First-principles data

BLYP run on CuCo3Al2 in P4/mmm finished: theoretical Eg = 0.0 eV
HSE06+D3(BJ) run on PbH3BrClF in Pnma finished: theoretical Eg = 4.1 eV
TASK run on fergusonite lutetium tantalate in C2/c finished: theoretical Eg = 5.2 eV
rev-vdW-DF2 run on Ga2Te5 in Cmc21, -0.8% uniaxial strain along [100] finished: theoretical Eg = 0.7 eV; vs measured: Ga2Te5 (I4/m): smallest direct gap 1.36 eV (film, optical absorption corrected for scattering)
SCAN+rVV10 run on Si5CSn4 in R3m, at p = 3 GPa finished: theoretical Eg = 0.0 eV
DFT-HSE06 run on Sr2AgMg in P21/m finished: theoretical Eg = 0.0 eV
HLE17 run on ordered Sr0.5Ba0.5O2 in C2/m finished: theoretical Eg = 3.9 eV
r2SCAN0 run on SrPb2Br6 in R-3m finished: theoretical Eg = 4.3 eV
DFT-HSE06 run on YScCu2O4 in P-3m1, -3.6% biaxial strain in the (0001) plane, other dimensions held finished: theoretical Eg = 3.9 eV
DFT-HSE06 run on Zr2Rh2GaAl in P-6m2 finished: theoretical Eg = 0.0 eV
DFT-HSE06 run on CaAgCl6 in R-3m, in the unit cell of BaAgCl6 finished: theoretical Eg = 0.0 eV
r2SCAN+rVV10 run on Mn3Cr5Fe3Si5 in R3m, +3% biaxial strain in the (0001) plane, other dimensions held (remark: doubtful) finished: theoretical Eg = 0.0 eV
DFT-HSE06 run on Ta2CrCo in P4/mmm finished: theoretical Eg = 0.0 eV
HISS+SOC run on TaNbW2Co8 in P3m1, -4.5% uniaxial strain along [1-100], other dimensions held finished: theoretical Eg = 0.0 eV
GW (G₀W₀@PBE) run on AgNCO in P21/m, at 1.5 GPa finished: theoretical Eg = 4.9 eV
GW (G₀W₀@r2SCAN) run on Mg4Mo3WN8 in Imm2, (001) in-plane biaxial strain of -2% finished: theoretical Eg = 1.2 eV
SCAN+rVV10 run on TiFeSb in P63mc (remark: doubtful) finished: theoretical Eg = 0.0 eV
GLLB-SC run on PbMgF4 in Cmcm, in the unit cell of BaMgF4 finished: theoretical Eg = 8.5 eV
B3LYP run on SrPb2SnTe3S in Pm, uniaxial strain ε = -1% along [100] finished: theoretical Eg = 1.5 eV
DFT (LDA) run on Pt4Ni2Pd3 in Immm finished: theoretical Eg = 0.0 eV
mTASK run on Sn7C3 in Cm finished: theoretical Eg = 0.0 eV
rev-vdW-DF2 run on ScOBr in Pmmn finished: theoretical Eg = 3.2 eV
GW (G₀W₀@r2SCAN) run on HfSi3C4 in P-43m, Imm2 order with 50% unlike pairs finished: theoretical Eg = 2.1 eV
HSE06+D3(BJ) run on XeC2O4F2 in P-1, on the lattice of XeN2O4F2 finished: theoretical Eg = 5.5 eV
DFT-PBEsol run on FeCo4Sn in C2/m finished: theoretical Eg = 0.0 eV
rVV10 run on USSe in Pnma, uniaxial strain ε = +1.5% along [100] finished: theoretical Eg = 0.0 eV
DFT-HSE06 run on Li2AlGaSe2Te2 in P1 finished: theoretical Eg = 1.5 eV
HSE06+D3 run on C2N4O4S3 in C2/c, (001) in-plane biaxial strain of -1% finished: theoretical Eg = 2.8 eV
DFT-PBEsol run on AgAl in Cmmm finished: theoretical Eg = 0.0 eV
LAK run on Pb4SSe2Te in Cmmm finished: theoretical Eg = 0.9 eV
HSE06+D3 run on In4Te2SeS in R3m, +2.25% biaxial (0001) strain at constant perpendicular cell length finished: theoretical Eg = 0.8 eV
DFT-HSE06 run on MgZn3Se3Te in Amm2 finished: theoretical Eg = 2.1 eV